First-principles data

Ti6CN2 [P-31m, trigonal] by PBEsol → density of states within about 0.4 eV of the Fermi level 0.844 states/eV per atom, spin polarisation near the Fermi level -0.92 %, highest zone-centre vibration of the computed cell 667.2 cm⁻¹, largest spin moment on one atom 0.053 μB
Zr6FeSe2 [P-62m, hexagonal] by HSE06 → density of states within about 0.4 eV of the Fermi level 0.476 states/eV per atom
ordered Ba0.5Sr0.5AuP [Pmm2, orthorhombic], 2 + 2 superlattice by r2SCAN → mean distance from Ba to its 12 nearest neighbours 3.380 Å
NiAuAg2 [R3m, rhombohedral] by PBEsol → net moment 0.07 μB/atom
B4SbAsP2 [Pm, monoclinic], 1 + 1 superlattice by MS2 → hole mass (harmonic mean over directions) 0.342 m_e
D022 VNi3 [I4/mmm, tetragonal] by PET-OMat-S (machine-learned potential) → volume 11.2 Å³/atom; vs observed: volume 11.14 Å³/atom (diffraction)
Fe3Pd4Ni [I4/mmm, tetragonal] by HSE06 (remark: doubtful: the cells may be in different spin or electronic states, so their differences needn't come from the stated change) → density of states within about 0.4 eV of the Fermi level 0.338 states/eV per atom, spin polarisation near the Fermi level -41.14 %, largest spin moment on one atom 3.651 μB
PtGe2 [Fm-3m, cubic] by PET-OMAD-S (machine-learned potential) → bulk modulus 126 GPa
Sc3Bi2Te [P-3m1] by vdW-DF3-opt1 (remark: doubtful: it includes the strain energy of another functional's geometry) → energy of formation -0.91 eV/atom
CdInBiSe [R3m, rhombohedral] by PBEsol → density of states within about 0.4 eV of the Fermi level 0.090 states/eV per atom
Ti2CdAu [Pmm2, orthorhombic], 3 + 3 superlattice by rMS-RPBEl (remark: doubtful: it includes the strain energy of another functional's geometry) → energy of formation -0.27 eV/atom
ScAuCd [P4/mmm, tetragonal] by r2SCAN → calculated band gap 0.00 eV
HgAsP [Pbcm], 2 + 2 superlattice by HSE06 (remark: doubtful: it includes the strain energy of another functional's geometry) → energy of formation 0.07 eV/atom
BaPbZn2Sb2F2 [P4mm, tetragonal], 1 + 1 superlattice by vdW-DF-C09 → volume 22.1 Å³/atom
ordered Mn2CoSn0.5Si0.5 [P-4m2, tetragonal], 1 + 1 superlattice by PBEsol+DMFT → largest lasting moment of a d shell in the paramagnet 3.076 μB, largest instantaneous moment of a d shell 3.328 μB
ScCu2Ga3 [P6/mmm, hexagonal] by PBEsol → density of states within about 0.4 eV of the Fermi level 0.307 states/eV per atom
Rb4ZnCdPbSn [Cm, monoclinic] by PBE0 → calculated band gap 1.13 eV
PtAlIn [P4/nmm, tetragonal], 1 + 1 superlattice by SevenNet-l3i5 (machine-learned potential) → energy of formation -0.72 eV/atom
ordered ZrS1.25Se0.5Te0.25 [P3m1, trigonal] by BEEF-vdW (remark: doubtful: it includes the strain energy of another functional's geometry) → energy of formation -1.44 eV/atom
Pt2Ni [I4/mmm, tetragonal] by WC → calculated band gap 0.00 eV
HfScRu [Pmma, orthorhombic], 2 + 2 superlattice by PBEsol → volume 18.3 Å³/atom
Ca4Cu3Ag3Ga2 [R-3m], 2 + 2 superlattice by PBEsol → calculated band gap 0.00 eV
ordered ZnIn0.5Ga0.5PO [Pm, monoclinic], 1 + 1 superlattice by r2SCAN → volume 16.7 Å³/atom
CuCo2Sn [P4/mmm, tetragonal] by PBEsol → elastic constant C13 158.9 GPa, elastic constant C33 212.6 GPa, elastic constant C44 116.4 GPa, highest zone-centre vibration of the computed cell 264.7 cm⁻¹, largest spin moment on one atom 0.623 μB, Poisson's ratio (Hill average) 0.315
AlNbO4 [Fd-3m] by PET-MAD-S 1.6 (machine-learned potential) → bulk modulus 188 GPa
AgCuCoSn [Pmmm] by r2SCAN → calculated band gap 0.00 eV
Sn3SSeTe [Imm2, orthorhombic] by PBEsol → volume 27.0 Å³/atom
zinc-blende ZnS [F-43m, cubic] by AFQMC → cohesive energy 3.210 eV/atom; vs observed: cohesive energy 609 kJ/mol (zinc blende)
VCoNiSi3 [R3m, rhombohedral] by RPA@r2SCAN → energy of formation -0.35 eV/atom
SnPbMg2Se2Te2 [P3m1, trigonal], 1 + 1 superlattice by r2SCAN → volume 32.1 Å³/atom
Fe2Pd4CuAg [P4/mmm, tetragonal], 2 + 2 superlattice by PBEsol → energy of formation -0.07 eV/atom
PdNi3Ge2 [P4mm, tetragonal] by LDA (remark: doubtful: it includes the strain energy of another functional's geometry) → energy of formation -0.34 eV/atom